formula & space group & case & functional & result & observed \\
\hline
NaInHfF6 & #149 & - & mTASK & calculated lowest direct band-gap energy E_dir 6.862 eV & - \\
Cd3Zn2Se3STe & #8 & - & HSE12s & calculated lowest direct band-gap energy E_dir 1.387 eV & - \\
SrGa2SiN4 & #121 & in the unit cell of CaGa2SiN4 & LDA & calculated lowest direct band-gap energy E_dir 1.833 eV & - \\
SrSn2Te3 & #164 & - & TM & calculated lowest direct band-gap energy E_dir 0.680 eV & - \\
BeOsGe & #107 & in the unit cell of BeOsSi & LDA & calculated lowest direct band-gap energy E_dir 1.397 eV & - \\
Cu2CdGeTe4 & #121 & under uniaxial strain of +1.6% in the [001] direction, other dimensions fixed & HSE06 & calculated lowest direct band-gap energy E_dir 0.690 eV; elastic strain energy 1.488 meV atom⁻¹; uniaxial stress (+ tensile, − compressive) 1.021 GPa & - \\
GaS & R-3m & +1.12% shear strain between [1-100] and [0001] & rev-vdW-DF2 & calculated lowest direct band-gap energy E_dir 1.307 eV & GaS (3-layer polytype, R-3m): band gap = 2.55 eV (film, room-temperature photoluminescence) \\
RbAgC2 & P4/mmm & on the lattice of KAgC2 & HSE06 & calculated lowest direct band-gap energy E_dir 3.592 eV & - \\
ScSbO4 & #88 & - & HSE06 & calculated lowest direct band-gap energy E_dir 4.540 eV & - \\
Au2SiS3 & #9 & - & HSEsol+SOC & calculated lowest direct band-gap energy E_dir 2.795 eV; directionally averaged hole effective mass (harmonic mean) 0.615 m0 & - \\
CdAlBiS & #160 & in the unit cell of CdAlSbS & HSE06 & calculated lowest direct band-gap energy E_dir 0.303 eV & - \\
NaCdAsO4 & #82 & in the unit cell of NaZnAsO4 & HSE06 & calculated lowest direct band-gap energy E_dir 4.560 eV & - \\
CaAg2GeS4 & I222 & -0.75% uniaxial strain along [100] & DD-RSH-CAM & calculated lowest direct band-gap energy E_dir 2.353 eV & - \\
LT-TiPtGe & - & +2% [111] uniaxial strain & SCAN & calculated lowest direct band-gap energy E_dir 1.915 eV & - \\
MgGa2Se3Te & #1 & under uniaxial strain of +1.5% in the [010] direction, other dimensions fixed & r2SCAN & calculated lowest direct band-gap energy E_dir 2.158 eV & - \\
AgCu2PS4 & Pmn21 & +2.4% uniaxial strain along [010], other dimensions held & evGW@r2SCAN & calculated lowest direct band-gap energy E_dir 2.204 eV & - \\
Ge2BiSbSe5 & #8 & -1% [100] uniaxial strain & HSE06 & calculated lowest direct band-gap energy E_dir 0.518 eV; elastic strain energy 0.445 meV atom⁻¹; uniaxial stress (+ tensile, − compressive) -0.504 GPa & - \\
ZnAlPS & #160 & - & DD-RSH-CAM & calculated lowest direct band-gap energy E_dir 3.523 eV & - \\
MgCdZn4Te6 & #156 & - & HSE06 & calculated lowest direct band-gap energy E_dir 1.885 eV & - \\
KLiCdS2 & #13 & - & PBEsol & calculated lowest direct band-gap energy E_dir 2.023 eV & - \\
MgCdZnS3 & R3m & - & r2SCAN-L & calculated lowest direct band-gap energy E_dir 2.037 eV & - \\
Cs2HfBrI5 & I4mm & - & DD-r2SCANH+SOC & calculated lowest direct band-gap energy E_dir 3.953 eV & - \\
RbGeSbI6 & #149 & - & PBEsol & calculated lowest direct band-gap energy E_dir 2.345 eV & - \\
Pb3MgSe2Te2 & #160 & in the unit cell of Pb3CdSe2Te2 & HSE06 & calculated lowest direct band-gap energy E_dir 1.015 eV & - \\
zinc silicon nitride & #160 & under an applied pressure of 9 GPa & HSE06 & calculated lowest direct band-gap energy E_dir 2.263 eV & - \\
strontium difluoride & #189 & in the unit cell of BaF2 & DD-RSH-CAM+SOC & calculated lowest direct band-gap energy E_dir 11.95 eV & - \\
Ga3AlPAs3 & #160 & (11-20)-plane biaxial strain: -2.4% & DD-r2SCANH & calculated lowest direct band-gap energy E_dir 1.829 eV & - \\
Cs4GaBr5 & #79 & - & HSE06 & calculated lowest direct band-gap energy E_dir 4.676 eV & - \\
KLuO2 & #194 & - & PBE0 & calculated lowest direct band-gap energy E_dir 6.068 eV; G_VRH 55.57 GPa; isotropic Young's modulus in the Voigt–Reuss–Hill (VRH) scheme 138.8 GPa; c11 216.5 GPa; c12 57.83 GPa; c13 32.07 GPa & - \\
Cs2CaCdP2 & #115 & - & N12 & calculated lowest direct band-gap energy E_dir 1.291 eV & - \\
Si3GeSn2 & #156 & (0001)-plane biaxial strain: -0.75% & r2SCAN & calculated lowest direct band-gap energy E_dir 0.181 eV & - \\
Cd5STe4 & R3m & -1.6% uniaxial strain along [1-100] & HSE06 & calculated lowest direct band-gap energy E_dir 1.079 eV; elastic strain energy 1.134 meV atom⁻¹; uniaxial stress (+ tensile, − compressive) -0.672 GPa & - \\